{"compound": "Zn16Ti7GeO32", "space_group": "C2", "method": "r2SCANh", "calculated band gap [eV]": 3.80}
{"compound": "PdTe", "space_group": "P42/m", "experimental value": "PdTe (NiAs type, P63/mmc): band gap = 0 eV (a metal, no gap)", "method": "r2SCAN+rVV10", "calculated band gap [eV]": 0.00}
{"compound": "Hg2GeSiP4", "space_group": "I-4", "method": "r²SCAN", "calculated band gap [eV]": 0.98}
{"compound": "BaHg3Bi2", "space_group": "P6/mmm", "method": "r2SCAN+rVV10", "calculated band gap [eV]": 0.00}
{"compound": "PrScSi", "space_group": "I4/mmm", "method": "r2SCAN+rVV10", "remark": "4f levels left out", "calculated band gap [eV]": 0.00}
{"compound": "BiInSeS2", "space_group": "Pnma", "method": "HSE", "calculated band gap [eV]": 2.19}
{"compound": "In2TeS2", "space_group": "I41md", "method": "HSEsol", "calculated band gap [eV]": 2.48}
{"compound": "Ge2TeSe", "space_group": "R-3m", "method": "r2SCANh", "calculated band gap [eV]": 0.50}
{"compound": "GaAlO3", "space_group": "Pna21", "experimental value": "GaAlO3 (alloy, R-3c): band gap = 6.45 eV (film, XPS energy-loss onset)", "method": "HSE", "calculated band gap [eV]": 5.52}
{"compound": "BaLa2ZnO5", "space_group": "Pnma", "experimental value": "BaLa2ZnO5 (I4/mcm): optical gap = 4.7 eV (roughly, from a Tauc plot for an indirect gap, at an unstated temperature, by diffuse reflectance, on a powder)", "method": "HSE", "calculated band gap [eV]": 4.57}
{"compound": "V2SiO4", "space_group": "Fd-3m", "method": "HSE", "calculated band gap [eV]": 3.08}
{"compound": "Hg2CdTe2S", "space_group": "P3m1", "method": "HSE", "calculated band gap [eV]": 0.17}